First-principles data

Crystal & Symmetry & Case & Functional & Remark & Net moment [μB per atom] & measured \\
\hline
MnCoNi6 & P4/mmm & +1.6% biaxial strain in the (001) plane, other dimensions held & DFT (PBEsol) & - & 1.11 & - \\
BaSrFeBiO6 & F-43m, No. 216 & - & vdW-DF-cx & not the ground state & 0.29 & - \\
RbCuMnN2 & P-4m2 & on the lattice of RbCuTaN2 & SCAN & - & 0.60 & - \\
Au2MnSiO4 & Pc, No. 7 & - & r2SCAN meta-GGA & - & 0.62 & - \\
Heusler TmAu2In & Fm-3m & - & DFT (PBE) & - & 0.34 & - \\
EuZn2Ge2 & I4/mmm & - & DFT (PBE) & - & 1.40 & saturation moment per atom 1.32 μB (powder, in a saturating field, 2 K, magnetization at 5.5 T) \\
TiCoGe & P-62m & - & DFT (PBEsol) & - & 0.05 & - \\
Fe3CoPt3Ni5 & Pmm2, No. 25 & - & DFT (PBE) & - & 1.25 & - \\